{"compound": "VSSe", "space_group": "P6_3mc, No. 186", "system": "ultrathin sheet, 3 layers", "method": "MS2", "remark": "doubtful", "work function [eV]": 5.5}
{"compound": "rhodium monogermanide", "system": "(001)-oriented slab, about 10 Å thick, with As for the outermost Ge", "method": "DFT (PBE)", "work function [eV]": 4.9}
{"compound": "molybdenum diarsenide(100)", "space_group": "C2/m, No. 12", "system": "15.8 Å film", "method": "DFT-LDA", "work function [eV]": 4.7}
{"compound": "fcc nickel(001)", "system": "15.8 Å film", "method": "DFT-LDA", "work function [eV]": 5.0, "measured": "work function = 5.22 eV ((001) face)"}
{"compound": "AgAl3", "system": "(010)-oriented slab, about 12 Å thick ({110} on the underlying cubic axes)", "method": "DFT (PBE)", "work function [eV]": 4.2}
{"compound": "ruthenium diboride", "system": "(100)-oriented slab, about 7 Å thick, with Co for the outermost Ru", "method": "DFT-LDA", "work function [eV]": 5.3}
{"compound": "osmium diantimonide(100)", "space_group": "Pnnm, No. 58", "system": "8.9 Å film", "method": "DFT (PBEsol)", "work function [eV]": 4.6}
{"compound": "Ta2W2Mo(010)", "space_group": "Fmm2, No. 42", "system": "4.6 Å film", "method": "r2SCAN meta-GGA", "work function [eV]": 4.7}
{"compound": "ordered Ta0.4Nb0.6N(010)", "space_group": "Amm2, No. 38", "system": "22.2 Å film", "method": "DFT (PBE)", "work function [eV]": 4.5}
{"compound": "gallium monoselenide(10-10)", "space_group": "P6_3/mmc, No. 194", "system": "9.8 Å film", "method": "DFT (PBE)", "work function [eV]": 4.8, "measured": "GaSe (P-6m2): work function = 5.2 eV (ultraviolet photoemission in ultrahigh vacuum)"}
{"compound": "3C-metallic silver(110)", "system": "5.7 Å film", "method": "DFT (PBE)", "work function [eV]": 4.1, "measured": "work function = 4.5 eV (single crystal, (110) face)"}
{"compound": "SbAs3P3I3", "system": "ultrathin sheet", "method": "DFT (PBEsol)", "remark": "doubtful", "work function [eV]": 4.8}
{"compound": "TiMoSi4(110)", "space_group": "F222, No. 22", "system": "6.1 Å film", "method": "DFT-LDA", "work function [eV]": 4.5}
{"compound": "TaWN2", "space_group": "P-6m2", "system": "(11-20) surface, 7.3 Å film", "method": "DFT (PBE)", "work function [eV]": 4.5}
{"compound": "Ni2AuAg(010)", "space_group": "C2/m, No. 12", "system": "4.2 Å film", "method": "DFT (PBE)", "work function [eV]": 4.7}
{"compound": "Ti4AgCu", "space_group": "P4/mmm", "system": "(110) surface, 8.2 Å film", "method": "DFT (PBEsol)", "work function [eV]": 4.0}